crystal	space group	system	theory	remark	result	experimental value
rhombohedral RbNa2Ag3P2	R-3m, No. 166	-	HSE06	-	effective mass of electrons 0.30 mₑ	-
rhombohedral Ru2RhNi2Ga5	R-3m, No. 166	+1% axial strain along [0001] at fixed cross-section	PET-OMat-S (machine-learned potential)	-	E(ε) − E(0) 1.052 meV/atom; uniaxial normal stress (compression negative) 2.469 GPa	-
monoclinic C7H4Cl2O	P2_1, No. 4	biaxial ε_∥ = +1.5%, (001) plane	HSE06+D3	-	lattice constant a 3.959 Å; b lattice parameter 15.12 Å; cell parameter along the c axis 6.115 Å; ρ 1.588 g cm⁻³; mean nearest-neighbor separation 1.250 Å; shortest H nearest-neighbour distance 1.081 Å	C7H4Cl2O (P21): a = 3.809, b = 14.889, c = 6.201 Å (single crystal, 120 K, single-crystal X-ray diffraction, on the paper's own axes)
orthorhombic Zr2Ti4GeAs2	Amm2, No. 38	biaxial ε_∥ = +2%, (001) plane	r²SCAN	-	lattice constant a 3.768 Å; b lattice parameter 12.54 Å; cell parameter along the c axis 6.916 Å; ρ 6.058 g cm⁻³; mean nearest-neighbor separation 2.669 Å; shortest Ge nearest-neighbour distance 2.528 Å	-
rhombohedral Co2Pb5	R-3m, No. 166	-	r²SCAN	-	ρ 11.47 g cm⁻³; mean nearest-neighbor separation 2.736 Å; lattice constant a 4.611 Å; cell parameter along the c axis 27.21 Å; average of the 8 shortest interatomic distances from the Co site 2.789 Å	-
MgAl2S4	R-3m	-	HSEsol	-	calculated smallest direct gap 3.153 eV; hole eff. mass (directional harmonic avg.) 0.913 mₑ	MgAl2S4 (Pnma): band gap = 4.14 eV (single crystal, 300 K, optical energy gap)
orthorhombic ordered Cu2Cd0.5Hg0.5I4	Amm2, No. 38	-	SCAN+rVV10	doubtful: it includes the strain energy of another functional's geometry	ΔE_f -0.48 eV atom⁻¹	-
trigonal Mg3Pb3Se5Te	P3m1, No. 156	with the lattice vectors of Mg3Cd3Se5Te	PBEsol	-	hole eff. mass (directional harmonic avg.) 0.717 mₑ	-